{"formula": "tetragonal CdK2SiTe4", "sg": "I-42m", "xc": "HSE06 hybrid DFT", "remark": "without LO-TO splitting", "maximum zone-center phonon frequency (no LO-TO splitting) [cm-1]": 355}
{"formula": "tetragonal Rb2AsI5", "sg": "I4mm", "xc": "DFT (PBEsol)", "remark": "without LO-TO splitting", "maximum zone-center phonon frequency (no LO-TO splitting) [cm-1]": 230}
{"formula": "cubic cobalt phosphoselenide", "sg": "P213", "xc": "DFT-LDA", "remark": "without LO-TO splitting", "maximum zone-center phonon frequency (no LO-TO splitting) [cm-1]": 398}
{"formula": "orthorhombic ZrBiCuS4", "sg": "Imma", "case": "at 0.5 GPa", "xc": "DFT (PBEsol)", "remark": "without LO-TO splitting", "maximum zone-center phonon frequency (no LO-TO splitting) [cm-1]": 347}
{"formula": "tetragonal Al5N4P", "sg": "I-4m2", "xc": "PET-OMat-S (machine-learned potential)", "remark": "without LO-TO splitting", "maximum zone-center phonon frequency (no LO-TO splitting) [cm-1]": 721}
{"formula": "trigonal Ga2Zn2ScY", "sg": "P-3m1", "xc": "PET-OMAD-S (machine-learned potential)", "remark": "without LO-TO splitting", "maximum zone-center phonon frequency (no LO-TO splitting) [cm-1]": 235}
{"formula": "FeSi", "sg": "Pm-3m", "case": "+2% biaxial strain in the (110) plane, other dimensions held", "xc": "CHGNet 0.3.0 (machine-learned potential)", "remark": "without LO-TO splitting", "maximum zone-center phonon frequency (no LO-TO splitting) [cm-1]": 85, "lab value": "unstrained FeSi (cubic B20, P213): highest zone-centre phonon 436 cm⁻¹ (Raman scattering)"}
{"formula": "Ti2SiPTe2", "sg": "P-4m2", "case": "on the lattice of Hf2SiPTe2", "xc": "r2SCAN+D3(BJ)", "remark": "doubtful; without LO-TO splitting", "maximum zone-center phonon frequency (no LO-TO splitting) [cm-1]": 373}
{"formula": "rhombohedral AlMo2C", "sg": "R-3m", "xc": "SOGGA11", "remark": "without LO-TO splitting", "maximum zone-center phonon frequency (no LO-TO splitting) [cm-1]": 604}
{"formula": "cubic SnHf3O8", "sg": "P-43m", "xc": "r2SCAN meta-GGA", "remark": "without LO-TO splitting", "maximum zone-center phonon frequency (no LO-TO splitting) [cm-1]": 735}
{"formula": "orthorhombic NiCu3La6", "sg": "Amm2", "xc": "PET-OMAD-S (machine-learned potential)", "remark": "without LO-TO splitting", "maximum zone-center phonon frequency (no LO-TO splitting) [cm-1]": 128}
{"formula": "orthorhombic ordered Hf1.5Ti0.5Ge", "sg": "Fmm2", "xc": "DFT (PBEsol)", "remark": "without LO-TO splitting", "maximum zone-center phonon frequency (no LO-TO splitting) [cm-1]": 279}
{"formula": "alpha-magnesium sesquicarbide", "case": "+6.75% shear strain between [001] and [010]", "xc": "r2SCAN meta-GGA", "remark": "without LO-TO splitting", "maximum zone-center phonon frequency (no LO-TO splitting) [cm-1]": 1753}
{"formula": "tetragonal IrTaZr2", "sg": "P42/mmc", "xc": "DFT (PBEsol)", "remark": "without LO-TO splitting", "maximum zone-center phonon frequency (no LO-TO splitting) [cm-1]": 279}
{"formula": "W4VRu", "sg": "P4/mmm", "xc": "SevenNet-0 (machine-learned potential)", "remark": "without LO-TO splitting", "maximum zone-center phonon frequency (no LO-TO splitting) [cm-1]": 222}
{"formula": "BeCd2Zn2Te5", "sg": "R3m", "case": "on the lattice of BeHg2Zn2Te5", "xc": "DFT (PBEsol)", "remark": "without LO-TO splitting", "maximum zone-center phonon frequency (no LO-TO splitting) [cm-1]": 467}